PBEsol+D3(BJ) predicts that NaClF (I4/mmm) (-0.8% biaxial strain in the (110) plane) has a hole mass (harmonic mean over directions) of 1.759 m_e.

SOGGA predicts that Ca₃SiO (Imma, No. 74) (-1% axial strain in the [010] direction) has a volume of 20 Å³/atom. Experiment gives unstrained Ca3SiO (Pnma) a volume of 20.98 Å³/atom (diffraction).

r²SCAN gives AgNiIn₂ (P3m1, No. 156) (pressure: 4 GPa) a change in volume of -4.867 %.

PET-OMat-S (machine-learned potential) gives SbF3 (P63/mmc) a volume of 13 Å³/atom. Experimentally, SbF3 (Ama2) has a volume of 16.76 Å³/atom (diffraction).

GW (G0W0 from r2SCAN) gives W2Mo2SeTe7 (P3m1) (-1% uniaxial strain along [1-100]) a computed band gap of 0.9 eV.

rSCAN predicts that Nb₂NiAl₃ (P6₃/mmc, No. 194) (remark: doubtful: it includes the strain energy of another functional's geometry) has a formation energy of -0.6 eV/atom.

LDA gives Mg4Zn2S3Te3 (P3m1) an electron effective mass of 0.18 m_e.

PET-OMat-S (machine-learned potential) predicts that Gd₂PtAl₄Si₂ (I4/mmm, No. 139) has a volume of 19 Å³/atom.

r2SCAN+D3(BJ) predicts that Ta₂CSeTe (P3m1, No. 156) has a density of states within about 0.2 eV of the Fermi level of 0.185 states/eV per atom, a shear modulus (Hill average) of 51.95 GPa, a Young's modulus (Hill average) of 124.9 GPa, an elastic constant C11 of 245.6 GPa, an elastic constant C12 of 46.34 GPa and an elastic constant C13 of 18.62 GPa.

GGA-PBEsol predicts that Co₃PtPd₃Al (C2/c, No. 15) has a volume of 13 Å³/atom.

N12 predicts that NaFeClBr₃ (P1, No. 1) (constrained to the AgFeClBr₃ lattice) has a magnetic moment of 0.0 μB/atom.

PET-OMAD-S (machine-learned potential) predicts that ZrPt₃Se₅Te₃ (P3m1, No. 156) (remark: doubtful: it includes the strain energy of another functional's geometry) has a formation energy of -0.5 eV/atom.